compound; space group; system; functional; remark; result; measured
cubic CsPbBr3; Pm-3m; -; DFT-PBE; -; average volume per atom 43.1 Å³/atom; volume = 40.45 Å³/atom (diffraction)
rutile-type iridium dioxide; -; -; DFT-r2SCAN; -; average volume per atom 10.6 Å³/atom; volume = 10.68 Å³/atom (diffraction)
boron monophosphide (BP); P-6m2, hexagonal; -; PBE0@PBE; -; computed direct band gap 1.804 eV; BP (F-43m): smallest direct gap = 4.25 eV (film, photo- and electroreflectance)
Ni3CoHf2Si4; C222, orthorhombic; -2.25% biaxial strain in the (100) plane, other dimensions held; DFT-PBE; -; "density of states N(E) averaged over approximately E_F ± 0.2 eV 0.522 states/eV per atom; spin polarisation in the vicinity of the Fermi level 0.56 %; highest spin moment of any atom 0.507 μB; energy relative to the unstrained structure 19.90 meV atom⁻¹; direction-averaged in-plane stress σ_ip (positive for tension) -10.79 GPa"; -
AlSc3Y2N6; C2/m, monoclinic; -; DFT (LDA); -; average volume per atom 11.5 Å³/atom; -
WZrN2; P-3m1, trigonal; -; MACE-MPA-0 (machine-learned potential); -; c44 115.0 GPa; -
Nb2LaAgO7; I-4m2, tetragonal; at 10 GPa; B3LYP; -; computed direct band gap 1.998 eV; -
fluorite-type lutetium dihydride; Fm-3m, cubic; -1% biaxial strain in the (111) plane; DFT-r2SCAN; -; "density of states N(E) averaged over approximately E_F ± 0.2 eV 0.180 states/eV per atom; average Fermi velocity 7.713 10⁵ m/s; energy relative to the unstrained structure 2.070 meV atom⁻¹; direction-averaged in-plane stress σ_ip (positive for tension) -2.505 GPa"; -
Ga2InYN4; R3m, rhombohedral; -; WC; doubtful: it includes the strain energy of another functional's geometry; formation enthalpy -0.58 eV/atom; -
In4Te2SeS; -; sheet; DFT-PBE; -; computed direct band gap 0.997 eV; -
ZnTe; F-43m; +2.4% biaxial strain in the (001) plane; BLYP+D3; -; min. optical phonon freq. at Γ (imag. as negative) 171.0 cm-1; -
Cd3Nb2As4; P-43m, cubic; -; MS2; -; density of states N(E) averaged over approximately E_F ± 0.2 eV 0.685 states/eV per atom; -